Computed values

Task: estimate the r2SCAN meta-GGA result for NbSiC2 [P3m1, No. 156].
Answer: a-axis lattice constant 3.222 Å and unit cell dimension c 10.93 Å

Task: estimate the r2SCAN meta-GGA result for L21 LuAu2In.
Answer: a-axis lattice constant 6.870 Å
As measured, LuAu2In (Fm-3m) has a = 6.822 Å (Heusler type, 298 K, cubic cell doubled relative to CsCl cell).

Q: What does GGA-PBEsol give for LaFeO3 [R-3c, No. 167]?
A: The a-axis lattice constant is 5.446 Å, the unit cell dimension c is 13.12 Å, the ρ is 7.177 g cm⁻³, the mean distance to the closest neighbouring atom is 2.038 Å and the average distance d_avg from La to the 9 nearest atoms is 2.624 Å.
Measurements on LaFeO3 (orthorhombic perovskite, Pbnm, Pnma) find a density of 6.705 g/cm³ (powder, XRD Rietveld refinement).

Task: estimate the GGA-PBE result for N substituting for O (site 3 of 3) in Mg2Zn3O5 [Imm2, No. 44] (20% N substitution).
Answer: a-axis lattice constant 3.200 Å, cell length b 16.20 Å, unit cell dimension c 4.781 Å, mean distance between the dopant and its 4 nearest neighbours 2.036 Å and change in cell volume per atom 1.080 %

Q: What does GGA-PBE give for Sn substituting for Si in VCoSi [F-43m] (1 in 8)?
A: The a-axis lattice constant is 5.468 Å, the mean distance between the dopant and its 4 nearest neighbours is 2.458 Å and the change in cell volume per atom is 2.875 %.

Task: estimate the GGA-PBEsol result for Sb substituting for Ge (site 5 of 6) in SiGe [P3m1] (1 in 18).
Answer: a-axis lattice constant 3.950 Å, unit cell dimension c 19.30 Å, mean distance between the dopant and its 4 nearest neighbours 2.598 Å and change in cell volume per atom 1.337 %

Task: estimate the GGA-PBE result for SrMg2FeH8 [P-3m1].
Answer: a-axis lattice constant 4.487 Å and unit cell dimension c 6.580 Å
Experimentally, it has a = 4.517, c = 6.581 Å (powder X-ray diffraction).

Q: What does PBE+D3(BJ) give for YBiTe3 [R3m]?
A: The a-axis lattice constant is 4.323 Å, the unit cell dimension c is 30.73 Å, the ρ is 6.817 g cm⁻³, the mean distance to the closest neighbouring atom is 3.036 Å and the average layer spacing d_avg is 10.24 Å.
When YBiTe3 (Bi2Te2S type, R-3m) is measured, the density is 6.7 g/cm³ (X-ray density).